HSE06 gives PdS2 (space group Fd-3m) a calculated band gap of 1.20 eV. Experimentally, PdS2 (Pbca) has a band gap of 0.8 eV (powder, upper end of quoted experimental range 0.7-0.8 eV).
r2SCAN+rVV10 gives CuSO4 (space group Pnma) a calculated band gap of 1.12 eV.
r2SCANh gives Cs3AgCu2Te2S (space group Cmcm) a calculated band gap of 2.57 eV.
r²SCAN gives K5Na24 (space group P-3m1) a calculated band gap of 0.00 eV.
r2SCAN+rVV10 gives Cs4Mg3Cd3Te8 (space group I222) a calculated band gap of 2.59 eV.
HSE06 gives Ba2SrGe2Si2Se (space group Ima2) a calculated band gap of 1.04 eV.
HSE06 gives BaSrLuH7 (space group C2/c) a calculated band gap of 2.97 eV.
HSE06 gives V2SiO4 (space group Imma) a calculated band gap of 2.89 eV.
r2SCAN+rVV10 gives KLi8Ba15Sc8Si16 (space group P1) a calculated band gap of 0.00 eV.
HSE06 predicts that SeS2 (space group C2) has a calculated band gap of 2.34 eV.
r2SCAN+rVV10 predicts that PbIn2S4 (space group Pnma) has a calculated band gap of 1.74 eV.
r²SCAN gives Fe4Co3Ir (space group Im-3m) a calculated band gap of 0.00 eV.
r²SCAN predicts that Sr20TiO21 (space group P-3) has a calculated band gap of 0.58 eV.
r²SCAN gives InNb2O5 (space group Pnma) a calculated band gap of 0.00 eV.
r2SCAN+rVV10 predicts that SrMgCl4 (space group I4_1/a) has a calculated band gap of 6.01 eV.
HSE06 predicts that Cs3Ca2Br2Cl5 (space group I4/mmm) has a calculated band gap of 6.19 eV.
HSE06 gives LiSrP (space group P6_3/mmc) a calculated band gap of 2.07 eV.
G0W0 with spin-orbit coupling gives Sr2Bi2HfTa2O12 (space group Pc) a calculated band gap of 4.11 eV.
HSE06 gives CuHf3V8O24 (space group P-1) a calculated band gap of 2.43 eV.
r²SCAN gives Ti2Ir (space group I4/mmm) a calculated band gap of 0.00 eV.
HSE06 gives ordered GeTe0.5Se0.5 (space group P6_3mc) a calculated band gap of 0.50 eV.
r2SCAN+U predicts that FeAl2O4 (space group I41/amd) has a calculated band gap of 2.80 eV.
HSE06 predicts that YInO3 (space group P63cm) has a calculated band gap of 3.57 eV. In experiments on it, the band gap is 3.8 eV (powder, diffuse reflectance edge).
G0W0 with spin-orbit coupling predicts that GaAl2Se3 (space group C2/c) has a calculated band gap of 2.50 eV.